Calculated properties

Q: What does r²SCAN+rVV10 give for ReTc5Sn2As12 (Fmm2)?
A: The volume is 17 Å3/atom.

Q: What does r²SCAN give for CsHf(OH)5 (P-1)?
A: The volume is 12 Å3/atom.

Task: estimate the HSE06+D3 result for Cd2HfCl6 (P-1, No. 2).
Answer: volume 25 Å3/atom

Task: estimate the r²SCAN result for YTh2Pd2 (R-3).
Answer: volume 26 Å3/atom

Q: What does r²SCAN give for Li3Ir2Sn3 (R3m)?
A: The volume is 16 Å3/atom.

Q: What does r²SCAN+rVV10 give for Mo3Al2B10 (R-3m, No. 166)?
A: The volume is 9 Å3/atom.

Q: What does r²SCAN give for Pd2Be (I4/mmm)?
A: The volume is 12 Å3/atom.

Q: What does r²SCAN give for MgGeO3 (C2/m, No. 12)?
A: The volume is 11 Å3/atom.
In experiments on MgGeO3 (C2/c), the volume is 10.88 Å³/atom (293 K, diffraction).

Task: estimate the r²SCAN result for LaCdInGa2 (I-4m2, No. 119).
Answer: volume 23 Å3/atom

Q: What does r²SCAN give for Co2NiBe3 (Cmcm)?
A: The volume is 9 Å3/atom.

Task: estimate the r²SCAN result for ReGa2Al (P42/mnm).
Answer: volume 18 Å3/atom

Q: What does r²SCAN give for LiCu2VO4 (I-4, No. 82)?
A: The volume is 11 Å3/atom.

Q: What does r²SCAN+rVV10 give for K2Na6Ni3Ga4 (P-3m1)?
A: The volume is 30 Å3/atom.

Task: estimate the r²SCAN+rVV10 result for LiAuTe (F-43m).
Answer: volume 22 Å3/atom

Task: estimate the r²SCAN result for Na2MgSiS4 (I-4, No. 82).
Answer: volume 23 Å3/atom

Q: What does r²SCAN give for Ca3AsCl3 (I4132, No. 214)?
A: The volume is 28 Å3/atom.

Q: What does r²SCAN+rVV10 give for La2Sb (I4/mmm, No. 139)?
A: The volume is 32 Å3/atom.
Measurements on La2Sb (I4/mmm) find a volume of 32.32 Å³/atom (diffraction).

Task: estimate the r²SCAN result for LiMoAlSi (F-43m, No. 216).
Answer: volume 14 Å3/atom

Q: What does r²SCAN+rVV10 give for ZrAsTe (P4/nmm, No. 129)?
A: The volume is 24 Å3/atom.

Q: What does r²SCAN+rVV10 give for K4BaV2S8 (Ibam)?
A: The volume is 27 Å3/atom.
As measured, it has a volume of 27.10 Å³/atom (153 K, diffraction).

Q: What does r²SCAN+D4 give for AuSbTe (Pc, No. 7)?
A: The volume is 29 Å3/atom.

Q: What does r²SCAN give for CaAsS3 (P21/c, No. 14)?
A: The volume is 24 Å3/atom.

Task: estimate the r²SCAN result for Ba2LaGaO5 (Ima2, No. 46).
Answer: volume 16 Å3/atom

Task: estimate the r²SCAN+rVV10 result for La2Si3B (Imm2).
Answer: volume 19 Å3/atom